Simulation summary

CrZrCN [P4/mmm] by HSE06 => highest spin magnetic moment among all atomic sites 2.473 μB
Cr8TlO13 [R-3] by r2SCAN => highest spin magnetic moment among all atomic sites 2.830 μB
CuMnO2 [P-1] by PBEsol => highest spin magnetic moment among all atomic sites 3.104 μB; vs measured: ordered moment 3.05 μB (triclinic, magnetically ordered, powder, for Mn, earlier neutron diffraction)
NaFeF$_{3}$ [Cmcm, no. 63], spin-polarized, FM by PBE => highest spin magnetic moment among all atomic sites 3.410 μB; vs measured: NaFeF3 (Pnma): ordered moment 4.246 μB (for Fe, 2 K, neutron powder diffraction)